- Ti5Co4Ag (space group P4/mmm, tetragonal): LDA (remark: doubtful) magnetic moment 0.12 μB/atom
- Ta4Nb5 (space group P-3m1): HSE06 calculated bandgap energy 0.00 eV
- SrCuSeF (space group P4/nmm, tetragonal), (001) biaxial strain, ε = -0.75%: r2SCAN volume per atom 18.1 Å3/atom; vs measured: unstrained SrCuSeF (P4/nmm): volume = 18.25 Å³/atom (diffraction)
- TaRuCu3Pt (space group Cm, monoclinic), ordering with Cm symmetry, 42% of pairs unlike: PBEsol+SOC (remark: doubtful: it includes the strain energy of another functional's geometry) energy relative to the R3m ordering 2.884 meV/atom
- beta-cristobalite-type germanium(IV) oxide (space group I-42d, tetragonal): B3PW91 calculated bandgap energy 6.02 eV; vs measured: GeO2 (rutile, P42/mnm): band gap = 4.68 eV
- C6H12Te2 (space group P-1, triclinic): r²SCAN+D3(BJ) ρ 2.450 g cm⁻³, mean distance to the closest neighbouring atom 1.207 Å, cell length a 4.443 Å, unit cell dimension b 8.407 Å, c lattice constant 12.51 Å, mean first-shell distance ⟨R⟩ for the Te site 2.073 Å
- Mg3BeN2O (space group P4/mmm, tetragonal): TM calculated smallest direct gap 1.458 eV
- W2NbSe6 (space group Cm): optB88-vdW (remark: doubtful: it includes the strain energy of another functional's geometry) ΔHf -0.66 eV per atom